Compound	Space group	Case	Functional	Remark	Computed electronic band gap [eV]	measured
RbVN2	Fd-3m	-	vdW-DF3-opt2	-	0.60	-
Ga2Al2P3Sb	R3m	-	DFT (PBEsol)	doubtful: the gap is so narrow that the bands may be crossed or inverted	0.04	-
WPdNi4	F-43m	-	r²SCAN+SOC	-	0.00	-
LaNi3Si	P4mm	with the lattice vectors of LaPd3Si	DFT-LDA	-	0.00	-
Mg3BeTe4	P-43m	-	r²SCANh	-	3.45	-
Nb6BiSb	Pm-3	-	HSE06 hybrid DFT	-	0.00	-
Ti5Si	R32	-	LDA+SOC	-	0.00	-
In2GeS	R-3m	-	HSE06 hybrid DFT	-	0.00	-
V2Ta	P-3m1	with the lattice vectors of V2W	DFT (PBEsol)	-	0.00	unstrained V2Ta (C-15, Fd-3m): band gap 0 eV (a metal, no gap)
WRu3Al2	P4/mmm	-1% biaxial strain in the (100) plane	HISS	-	0.00	-
Mg2CdHgZn2Te6	P2	-	HSE06 hybrid DFT	-	1.11	-
HgPb3S3Se	R3m	-	HISS	-	1.15	-
La4PAsSb2	P2/m	+1% [001] uniaxial strain, lateral dimensions fixed	r2SCAN meta-GGA	-	0.00	-
CaIn4BiSb	Cm	-	DFT (PBEsol)	-	0.00	-
TiCu2Al	Fm-3m	biaxial ε∥ = -1.6%, (001) plane	DFT (PBEsol)	-	0.00	-
CuZn6	Fm-3m	-	HISS	-	0.00	-
HfSnSe2Te2	C2/m	-	HSE06+D3(BJ)	-	0.00	-
MgS2	Pnnm	-	MVS	-	2.44	-
Ag2GeS3	Cc	-	HSE03	-	1.40	Ag2GeS3 (Cmc21): band gap 1.98 eV (optical absorption edge)
AgHg2GaTe4	I-42m	biaxial ε∥ = +2.4%, (001) plane	BEEF-vdW	-	0.00	-
TaZnAl2	I4/mmm	-	r2SCAN meta-GGA	-	0.00	-
Cu2TeCl6	R-3	-	HSE06+D3	-	2.87	-
Cs2H2FBr3	Fmm2	with the lattice vectors of Cs2H2FCl3	evGW0@r²SCAN	-	7.01	-
Ag2ZnSiS4	Pmn21	biaxial ε∥ = +2%, (001) plane	r²SCAN+D4	-	1.78	unstrained Ag2ZnSiS4 (Pc): optical gap 3.28 eV
Pd2In3	P-3m1	+2.4% uniaxial deformation along [0001]	HSE06 hybrid DFT	-	0.00	-
V3Al	P4/mmm	biaxial ε∥ = -1.6%, (100) plane	r2SCAN meta-GGA	-	0.00	unstrained V3Al (phase not stated): band gap 0 eV (a metal, no gap)
In2GaN3	P-3m1	+1.5% [0001] uniaxial strain, lateral dimensions fixed	GW (G0W0@HSE06)	-	1.39	-
PbAs2O6	P-31m	-	MS2	-	2.37	-
Li4BaAs2	R-3m	-	HSE06 hybrid DFT	-	1.27	-
Mg2HgZn2Te5	R3m	-	RS-DDH	-	1.50	-
Li3MoO3F3	R3	at a pressure of 6 GPa	TASK	-	5.04	-
Be2CdHgSe4	I-4	-	HSE06 hybrid DFT	-	2.23	-